DFT results

1. CsMn2O8P2 (space group I-4): DFT-r2SCAN cell volume per atom 17.9 A^3/atom
2. Rh2TeZn (space group Fm-3m): DFT-r2SCAN cell volume per atom 15.6 A^3/atom
3. Cl9Cs3Fe2 (space group P6_3/mmc): r²SCAN+rVV10 cell volume per atom 28.2 A^3/atom; vs measured: volume 28.79 Å³/atom (diffraction)
4. chalcopyrite-type P2SiZn: DFT-r2SCAN cell volume per atom 18.9 A^3/atom
5. Ca2Co3Fe2O10 (space group P1): DFT-r2SCAN cell volume per atom 11.2 A^3/atom
6. Co2HfZr (space group Fm-3m): DFT-PBEsol cell volume per atom 15.2 A^3/atom
7. Hf5BeTe2 (space group I4/mcm): r²SCAN+rVV10 cell volume per atom 19.7 A^3/atom
8. Ir3Ti3W2 (space group P6_3/mcm): DFT-PBE cell volume per atom 16.4 A^3/atom
9. MgNiPt2 (space group I4/mmm): DFT-PBE cell volume per atom 14.6 A^3/atom
10. B4TaTi (space group Cmcm): DFT-r2SCAN cell volume per atom 8.8 A^3/atom
11. vacancy-ordered double perovskite Cs2SnBr6 (space group Fm-3m): DFT-r2SCAN cell volume per atom 36.8 A^3/atom
12. KAgF4 (space group I4/mcm): DFT-r2SCAN cell volume per atom 16.4 A^3/atom; vs measured: volume 16.46 Å³/atom (diffraction)
13. Cl3Fe (space group Pnnm): r²SCAN+rVV10 cell volume per atom 21.2 A^3/atom; vs measured: Cl3Fe (R-3): volume 23.12 Å³/atom (diffraction)
14. CaN2 (space group I4/mmm): DFT-PBE cell volume per atom 13.0 A^3/atom
15. LaY2GaO6 (space group P21): DFT-r2SCAN cell volume per atom 14.4 A^3/atom
16. Na2O12P4Pb (space group P4/nbm): DFT-HSE06 cell volume per atom 13.2 A^3/atom
17. Eu2O4Si (space group P2_1): DFT-r2SCAN cell volume per atom 14.6 A^3/atom; vs measured: Eu2O4Si (Pnma): volume 14.10 Å³/atom (diffraction)
18. Ag2O4PTl (space group I-42m): DFT-HSE06 cell volume per atom 15.3 A^3/atom
19. Al3AsP2 (space group Cmc2_1): DFT-r2SCAN cell volume per atom 21.2 A^3/atom
20. HfMgO3 (space group R-3): r²SCAN+rVV10 cell volume per atom 11.4 A^3/atom
21. Mn4O3S (space group I222): DFT-PBE cell volume per atom 14.1 A^3/atom
22. As2Sc2Se2Zr (space group P2/c): r²SCAN+rVV10 cell volume per atom 22.8 A^3/atom
23. AgCrO6Te (space group P312): DFT-PBE cell volume per atom 12.8 A^3/atom
24. Cs4KGdTe4 (space group I222): DFT-PBE cell volume per atom 54.9 A^3/atom